DFT results

compound	space group	method	result	experiment
half-Heusler NaMgP	F-43m	r²SCAN	heat of formation -0.67 eV atom⁻¹	-
η-AuSn4	Ccce	r²SCAN	V/N 25.5 Å³ per atom	AuSn4 (Aea2): volume = 24.84 Å³/atom (diffraction)